Compound & Space group & Theory & Result & observed \\
\hline
LaPt & Cmcm & DFT (PBE) & lattice parameter a 4.000 Å; lattice parameter b 11.167 Å; unit cell dimension c 4.578 Å & a = 3.974, b = 11.037, c = 4.558 Å (on the paper's own axes) \\
CsLu$_{7}$S$_{11}$ & Cmce & HSEsol & lattice parameter a 15.199 Å; lattice parameter b 13.287 Å; unit cell dimension c 18.666 Å & a = 15.228, b = 13.357, c = 18.777 Å (293 K, diffraction, on the paper's own axes) \\
Cs$_{3}$Bi$_{2}$I$_{6}$Cl$_{3}$ & P$\bar{3}$m1 & DFT (PBE) & lattice parameter a 8.433 Å; unit cell dimension c 10.333 Å & a = 8.244, c = 10.034 Å (trigonal layered <111> halide perovskite, 300 K, synchrotron powder XRD refinement) \\
Ba$_{3}$Tb$_{2}$P$_{4}$S$_{16}$ & Pbcn & BLYP & lattice parameter a 19.983 Å; lattice parameter b 10.683 Å; unit cell dimension c 13.121 Å & a = 19.113, b = 10.261, c = 12.616 Å (293 K, diffraction, on the paper's own axes) \\